Simulation summary

ScSiSe3 [Cmc2_1, #36]; r2SCAN+rVV10; theoretical density 4.433 g cm⁻³; average nearest-neighbour interatomic distance 2.498 angstrom; a 3.707 angstrom; b 18.66 angstrom; lattice constant c 6.713 angstrom; average distance from the Si site to its 3 nearest neighbors 2.415 angstrom
Cu4ZnCdSn2S8 [C2, #5], (001) in-plane biaxial strain of +2%; GGA-PBEsol; energy difference ΔE with respect to the unstrained lattice 5.876 meV per atom; half-trace of the in-plane stress tensor (compression negative) 2.429 GPa
Bi2MnAlO6 [P4/mmm]; vdW-DF2; net magnetic moment μ 0.4 Bohr magnetons per atom
beta-Y2NCl3 [C2/m], -1.2% uniaxial strain along [010]; GGA-PBEsol; reciprocal of the direction-averaged inverse hole effective mass 2.458 m₀; energy difference ΔE with respect to the unstrained lattice 0.923 meV per atom; uniaxial stress (tension positive) -1.083 GPa
Ta2Ni5Pd5 [Pmmm, #47], uniaxial strain ∥ [010]: -3%; PET-OMat-S (machine-learned potential); energy difference ΔE with respect to the unstrained lattice 6.022 meV per atom; uniaxial stress (tension positive) -4.535 GPa
barium vanadium trisulfide [Pm-3m, #221], at a pressure of 2 GPa; rev-vdW-DF2 (remark: doubtful); net magnetic moment μ 0.1 Bohr magnetons per atom
ZrSeS [P-4m2, #115], uniaxial strain ∥ [100]: +1%; WC (remark: doubtful: the gap is so narrow that the bands may be crossed or inverted); theoretical band gap E_g 0.0 eV [measured: ZrSeS (P-3m1): band gap = 1.46 eV (single crystal, n-type, approximate)]
VNb2MoSi4 [Pmmm], at 12 GPa; GGA-PBEsol; theoretical band gap E_g 0.0 eV
VSn2S2Te2Se2 [C2/m, #12]; r2SCAN+D3(BJ); net magnetic moment μ 0.2 Bohr magnetons per atom
Ag4Fe2Sn2Se7S [Pm, #6]; HSE12s; theoretical minimum direct band gap 1.230 eV; largest single-site spin moment (m_max) 3.617 μ_B
Mg4La4Al3CdIn4 [P-43m, #215]; PET-OMat-S (machine-learned potential); longitudinal wave speed c_L in a polycrystal 3.649 km/s; transverse elastic wave velocity in the polycrystal 1.768 km/s; Debye characteristic temperature from elastic data 200.8 K
ReTiSe4 [Cmmm, #65]; r2SCAN+rVV10 (remark: doubtful: it includes the strain energy of another functional's geometry); formation enthalpy -0.5 eV per atom
Ca2FePtO6 [R-3, #148]; mBEEF; density of states within about 0.2 eV of the Fermi energy 0.480 states/eV per atom; spin polarization near E_F 63.09 %; largest single-site spin moment (m_max) 3.618 μ_B
V2Cu3Ni3 [Pmmm, #47], ε = +3.6% along [010], all other strain components zero; GGA-PBEsol; net magnetic moment μ 0.6 Bohr magnetons per atom
Cr4CoGaS8 [F-43m, #216]; BEEF-vdW; net magnetic moment μ 1.0 Bohr magnetons per atom
carbon dioxide [P4_2/mnm, #136]; GGA-PBEsol; theoretical band gap E_g 6.7 eV
TiO2 [P6222], started as P3221; r²SCAN; ΔE relative to P63/mmc 3.34 meV per atom
Sc8Te3Se9 [C2]; HSE; a 11.11 angstrom; b 7.867 angstrom; lattice constant c 12.94 angstrom; theoretical density 4.705 g cm⁻³; average nearest-neighbour interatomic distance 2.709 angstrom; conventional unit-cell parameter β 114.9 deg
BiFeO3 [P4mm]; r2SCAN+rVV10; volume 13 Å3/atom [measured: BiFeO3 (R3c): volume = 12.40 Å³/atom (10 K, diffraction)]
Y4Si3 [I-43d, #220], at a pressure of 1.5 GPa; r²SCAN; a 8.737 angstrom; theoretical density 4.381 g cm⁻³; average nearest-neighbour interatomic distance 2.870 angstrom; average distance from the Si site to its 4 nearest neighbors 2.870 angstrom
SrCF [C2/m, #12], (001) in-plane biaxial strain of -4.5%; WC; CBM effective mass 0.80 m₀
Na2YAsO4 [P2/m, #10]; r²SCAN; a 5.693 angstrom; b 3.318 angstrom; lattice constant c 5.775 angstrom; theoretical density 4.410 g cm⁻³; average nearest-neighbour interatomic distance 2.275 angstrom; conventional unit-cell parameter β 109.1 deg
Pt3Cu2Al [Cmmm, #65]; GGA-PBEsol; softest optical mode frequency at q = 0 (negative if unstable) 76.20 cm⁻¹
Pb4Po3Te [Pm-3m]; r²SCAN; Hill-averaged shear modulus G_H 24.44 GPa; VRH Young's modulus 60.99 GPa; elastic stiffness constant C11 109.2 GPa; elastic stiffness constant C12 5.90 GPa; elastic stiffness constant C44 14.03 GPa